First-principles data

SnPb₃Se₂Te₂ (C2/m), (1 0 0) surface, 14.4 Å thin film by vdW-DF-C09 → calculated lowest direct band-gap energy E_dir 0.386 eV
ordered Mg₀.₂₅Zn₀.₇₅O (P3m1) by HSE06@PBE → calculated lowest direct band-gap energy E_dir 2.988 eV [observed: Mg0.25Zn0.75O (alloy, wurtzite, P63mc): band gap = 3.8 eV (film, 300 K, optical absorption)]
gallium phosphide, (1 1 0) surface, 7.7 Å thin film by PBE0@PBE → calculated lowest direct band-gap energy E_dir 3.182 eV [observed: bulk GaP (F-43m): smallest direct gap = 2.78 eV (E0 end point of the alloy series)]
Janus PtSSe (P3m1), sheet, 1 layer by DFT (LDA) → calculated lowest direct band-gap energy E_dir 1.594 eV
CdZnO2 (R3m) by DFT-PBE (remark: doubtful: the gap is so narrow that the bands may be crossed or inverted) → calculated lowest direct band-gap energy E_dir 0.021 eV
SrF2 (Pnma), (010) surface, 7.5 Å film by DFT-PBE → calculated lowest direct band-gap energy E_dir 6.096 eV
ordered Ga₀.₈Al₀.₂N (I4̄), (1 0 0) surface, 14.1 Å thin film by HSE06@PBE → calculated lowest direct band-gap energy E_dir 0.775 eV [observed: Ga0.8Al0.2N (alloy, P63mc): optical gap = 3.88 eV (film, 298 K, n-type, on sapphire, transmission cut-off near 320 nm, optical transmission)]
W₂MoS₄Se₂ (Cm) by PBE+D3(BJ) → calculated lowest direct band-gap energy E_dir 1.460 eV